First-principles data

With PET-OMat-S (machine-learned potential), we obtain for Hf2Cr3Ir [P63/mmc] a polycrystalline shear modulus in the Voigt-Reuss-Hill approximation of 63.09 GPa, a Hill-averaged Young's modulus of 170.7 GPa, a stiffness matrix element C11 of 266.0 GPa, a stiffness matrix element C12 of 147.2 GPa, a stiffness matrix element C13 of 155.4 GPa and a stiffness matrix element C33 of 290.9 GPa.
With DFT (r2SCAN), we obtain for ZrNi2Si2 [P4/nmm] a formation energy from the elements of -0.84 eV per atom.
Calculations on Hg at the Zn position in Ba3Sr3AgZn2 [P31m] (1 in 6) with MS1 yield an energy of substitution of -1.11 eV.
Calculations on C substituting for B in RuB2 [Pmmn] (1 in 16) with BEEF-vdW yield a density of states N(E) averaged over approximately EF ± 0.4 eV of 0.276 states/eV per atom.
With r²SCAN+rVV10, we obtain for Ru4NiAl5 [C2/m] a density of states N(E) averaged over approximately EF ± 0.4 eV of 0.517 states/eV per atom.
With hybrid DFT (HSE06), we obtain for Nb4Pd8TlInGa2 [Fmmm] a calculated bandgap energy of 0.00 eV.
Calculations on Co2Pd3Pt5Cu6 [P1] with DFT-PBEsol yield a formation energy from the elements of -0.03 eV per atom.
With DFT (r2SCAN), we obtain for clinopyroxene MgGeO3 [C2/c] an a-axis lattice constant of 9.603 Å, a unit-cell edge length b of 8.931 Å and a c lattice constant of 5.163 Å. As measured, it has a = 9.604, b = 8.937, c = 5.16 Å (298 K, X-ray powder diffraction, on the paper's own axes).
With r²SCAN+SOC, we obtain for Si substituting for Ge in Sc4Ir7Ge6 [Im-3m] (1 in 12) a density of states N(E) averaged over approximately EF ± 0.4 eV of 0.387 states/eV per atom.
With DFT (r2SCAN), we obtain for Hf2ZrNbN4 (100) [I-4m2] (11.2 Å film) a surface energy of 1.52 J/m2.
Calculations on N at the C position (site 3 of 8) in Ti3Si5C8 [Pm] (1 in 16) with DFT-PBEsol yield a total spin moment ms of the cell of 0.981 μB and a largest atomic spin magnetic moment of 0.103 μB.
Calculations on the (010) surface of BaCu2P4 [Fddd] (10.0 Å film) with DFT-PBEsol yield a density of states N(E) averaged over approximately EF ± 0.2 eV of 0.193 states/eV per atom.
With PBEsol+DMFT, we obtain for S at the O position (site 3 of 4) in Rb4CuSi2O7 [P-1] (1 in 14) a largest lasting magnetic moment of any d shell in the paramagnetic regime of 0.821 μB and a maximum short-time (τ = 0) d-shell moment of 0.924 μB.
Calculations on MgZn2WN4 (100) [I-42m] (4.7 Å film) with N12 yield a calculated minimum vertical band gap of 0.197 eV.
Calculations on P at the S position (5-fold site) in CsLiMgS2 [C2/m] (1 in 12) with GW (G0W0@HSE06) yield a calculated E_LUMO − E_HOMO of 2.520 eV.
Calculations on Ta2RuPt (100) [I4/mmm] (4.0 Å film) with HISS+SOC (remark: doubtful: it includes the strain energy of another functional's geometry) yield a surface energy of 3.06 J/m2.
With DFT-PBEsol, we obtain for a (110)-oriented slab of TiVO4 (about 14 Å thick ({112} on the underlying tetragonal axes), with S for the outermost O) a largest atomic spin magnetic moment of 0.964 μB.
Calculations on neutral antisite Mg on the La sublattice in MgLaRh4 [F-43m] (24-atom cell) with SCAN+rVV10 yield a density of states N(E) averaged over approximately EF ± 0.4 eV of 0.805 states/eV per atom.
Calculations on a 2D sheet of TiSn4S8Se2 [C2/m] (2 layers) with HSE06+D3(BJ) yield a calculated minimum vertical band gap of 1.507 eV.
Calculations on In at the Ge position in Mn3Ge [P63/mmc] (1 in 6) with DFT-PBEsol yield an a-axis lattice constant of 5.126 Å, a c lattice constant of 4.128 Å, an average distance from the impurity site to the 12 nearest atoms of 2.630 Å and a relative change in mean atomic volume of 2.231 %.
Calculations on the (101) surface of TiVAs [P4/nmm] (9.5 Å film) with DFT (r2SCAN) yield a calculated bandgap energy of 0.00 eV.
Calculations on ZnSiO3 [Pnc2] with HISS yield a calculated bandgap energy of 6.00 eV.
Calculations on a neutral Na self-interstitial in Rb3NaRu2O8 [P-3m1] (28-atom cell) with hybrid DFT (HSE06) (remark: doubtful) yield a calculated maximum gap around the Fermi energy of 0.710 eV.
Calculations on a (001)-oriented slab of Ba4InO (about 9 Å thick (on the ordered crystal's own axes), with Sr for the outermost Ba) with DFT-PBEsol yield a density of states N(E) averaged over approximately EF ± 0.2 eV of 1.008 states/eV per atom.
Calculations on Mo8Co3Ir5 [Fmm2] with DFT-PBEsol yield a formation energy from the elements of -0.21 eV per atom.
With hybrid DFT (HSE06), we obtain for CsMgI3 (10-10) [P63/mmc] (14.1 Å film) an average nearest-neighbor distance of 3.128 Å, a film thickness measured between the outermost atomic centers of 11.86 Å and a shortest nearest-neighbor distance of 2.880 Å.
Calculations on P substituting for S (site 1 of 2) in Pb7S3Se4 [C2/m] (1 in 9) with DFT (r2SCAN) (remark: doubtful) yield an energy of substitution of 2.04 eV.
Calculations on a neutral Ga monovacancy in Pt5GaP [P4/mmm] (28-atom cell, from the pure elements) with hybrid DFT (HSE06) (remark: doubtful: it includes the strain energy of another functional's geometry) yield a formation energy E_f of 3.12 eV.
Calculations on SrRuP [P4/nmm] with hybrid DFT (HSE06) yield a calculated bandgap energy of 0.00 eV.
With DFT (r2SCAN), we obtain for a (110)-oriented slab of Zr3AlN (about 10 Å thick, with In for the outermost Al) a density of states N(E) averaged over approximately EF ± 0.2 eV of 0.776 states/eV per atom.
Calculations on Sc5Co4Ga [P4/mmm] with PET-OMat-S (machine-learned potential) yield a volume of 16.0 Å3/atom.
Calculations on Zn3CoTe4O12 [P-1] with hybrid DFT (HSE06) yield a volume of 12.3 Å3/atom.